LiO (P-62m, no. 189), +2% [1-100] uniaxial strain; r2SCAN; atomic volume: 8 Å³/atom; vs lab value: unstrained LiO (P63/mmc): volume = 8.37 Å³/atom (diffraction)
Zr3RuCd2 (P4/mmm, no. 123); r2SCAN (remark: without LO-TO splitting); top zone-centre optical mode: 216 cm⁻¹
BaLaZn2Ga2 (P-3m1, no. 164); PBEsol; bulk resistivity at room temperature: 48 uOhm cm
Sc2InYN4 (R-3m); HSE12; computed lowest direct band-gap energy E_dir: 3.031 eV